First-principles data

Within PBE+D4, InGa3AlSb5 in No. 44 (-2.4% biaxial strain parallel to (001)) is found to have a mean atomic volume of 29.5 Å³ per atom.
NiAuCuAl in No. 216 was studied in PBE, where its mean atomic volume equals 13.7 Å³ per atom.
Within PBEsol, NaCoCl3 in No. 63 (+1.6% biaxial strain parallel to (001)) is found to have a mean atomic volume of 19.6 Å³ per atom.
LaPb2TaO6 in C2/m (-1.5% biaxial strain in the (001) plane) was studied in MACE-MPA-0 (machine-learned potential), where its mean atomic volume equals 15.7 Å³ per atom.
Experimentally, unstrained BaTiO3 (Amm2) has a volume of 12.85 Å³/atom (diffraction). Within PET-MAD-S 1.6 (machine-learned potential), BaTiO3 in Amm2 (+2.4% biaxial strain in the (001) plane) is found to have a mean atomic volume of 13.5 Å³ per atom.
Within PET-OMat-S (machine-learned potential), W3MoO12 in No. 123 (+2% biaxial strain parallel to (110)) is found to have a mean atomic volume of 14.6 Å³ per atom.
Au3AsS3 in No. 161 was studied in SevenNet-0 (machine-learned potential), where its mean atomic volume equals 24.0 Å³ per atom.
Hf2Se3Te in No. 156 was studied in PBE+D3(BJ), where its mean atomic volume equals 25.4 Å³ per atom.
RhCuAl3 in No. 164 was studied in PBE, where its mean atomic volume equals 15.4 Å³ per atom.
Within r2SCAN, GaAlO3 in R32 is found to have a mean atomic volume of 9.1 Å³ per atom.
Within PBEsol, MgZnSe2 in No. 156 is found to have a mean atomic volume of 24.3 Å³ per atom.
In experiments on unstrained ZnS (4-layer polytype, P63mc), the volume is 19.81 Å³/atom (diffraction). 4H-ZnS in P63mc (+3.6% biaxial strain in the (0001) plane) was studied in PBE, where its mean atomic volume equals 21.2 Å³ per atom.
MgBiSbSe4 in C2/m (+2% uniaxial strain along [100]) was studied in PBE, where its mean atomic volume equals 28.5 Å³ per atom.
In the lab, NaO4I (I41/a) shows a volume of 14.18 Å³/atom (diffraction). Within r2SCAN, scheelite-type NaO4I is found to have a mean atomic volume of 13.8 Å³ per atom.
In the lab, TaPbSe2 (P-6m2) at ambient pressure shows a volume of 23.96 Å³/atom (diffraction). Within revPBE, TaPbSe2 in No. 187 (4 GPa) is found to have a mean atomic volume of 23.9 Å³ per atom.
Li2TaNbO6 in No. 146 was studied in SevenNet-0 (machine-learned potential), where its mean atomic volume equals 11.6 Å³ per atom.
When TiSe2 (P-3m1) at ambient pressure is measured, the volume is 21.60 Å³/atom (diffraction). 1T-TiSe2 in No. 164 (3 GPa) was studied in r2SCAN+D3(BJ), where its mean atomic volume equals 20.3 Å³ per atom.
In experiments on CdSe (P63mc), the volume is 28.05 Å³/atom (diffraction). Within PBE, cadmoselite (CdSe) is found to have a mean atomic volume of 30.1 Å³ per atom.
Within PBEsol, Mg5Zn3S4Se4 in No. 8 is found to have a mean atomic volume of 22.9 Å³ per atom.
When unstrained Ta2O5 (Pmmm) is measured, the volume is 12.73 Å³/atom (diffraction). Ta2O5 in No. 59 (-0.75% biaxial strain parallel to (100)) was studied in PBE, where its mean atomic volume equals 14.0 Å³ per atom.
Within PBEsol, SrHfSe3 in No. 221 is found to have a mean atomic volume of 27.4 Å³ per atom.
Al3NP2 in No. 156 (+1.5% biaxial strain parallel to (0001)) was studied in PBE, where its mean atomic volume equals 17.6 Å³ per atom.
When InSb (F-43m) is measured, the volume is 34.12 Å³/atom (diffraction). InSb in No. 129 was studied in LDA, where its mean atomic volume equals 27.4 Å³ per atom.
Experimentally, unstrained Zr3GeO8 (I-42m) has a volume of 10.91 Å³/atom (diffraction). Within PET-OMat-S (machine-learned potential), Zr3GeO8 in I-42m (+1.6% biaxial strain in the (001) plane) is found to have a mean atomic volume of 11.5 Å³ per atom.
Within r2SCAN, In6Sb5N in No. 157 (-3.6% biaxial strain parallel to (0001)) is found to have a mean atomic volume of 29.3 Å³ per atom.
Experiment gives Bi2Se3 (R-3m) a volume of 28.38 Å³/atom (diffraction). Within PET-OMat-S+D3(BJ) (machine-learned potential), rhombohedral Bi2Se3 is found to have a mean atomic volume of 28.3 Å³ per atom.
Within PET-MAD-S 1.6 (machine-learned potential), WMoN2 in No. 156 is found to have a mean atomic volume of 10.1 Å³ per atom.
Rb2ClBr in No. 123 was studied in PET-OMAD-S (machine-learned potential), where its mean atomic volume equals 31.6 Å³ per atom.
Within PET-OMat-S+D3(BJ) (machine-learned potential), In3Al3P4As2 in No. 8 (+1.6% biaxial strain parallel to (010)) is found to have a mean atomic volume of 24.1 Å³ per atom.
CoPt2Cu2 in No. 160 (uniaxial [11-20] strain of -1.5%) was studied in PBEsol, where its mean atomic volume equals 12.9 Å³ per atom.
GeSi3 in No. 164 was studied in PBE, where its mean atomic volume equals 21.2 Å³ per atom.
SbVSe4 in P3m1 was studied in PBE+D3(BJ), where its mean atomic volume equals 22.7 Å³ per atom.